Simulation summary

compound, space group, system, theory, remark, result, observed
Mg5In, P-62m, +1.5% uniaxial strain along [0001], DFT-LDA, -, density of states N(E) averaged over approximately EF ± 0.2 eV 0.434 states/eV per atom; total energy per atom referenced to zero strain 0.785 meV per atom; axial stress under uniaxial loading (tensile positive) 0.569 GPa, -
tetradymite-type Sb2SeTe2, -, -, vdW-DF-C09, without LO-TO splitting, top zone-centre optical mode 183 cm-1, "highest zone-centre phonon 168 cm⁻¹ (rhombohedral tetradymite-type, 300 K, polarised micro-Raman)"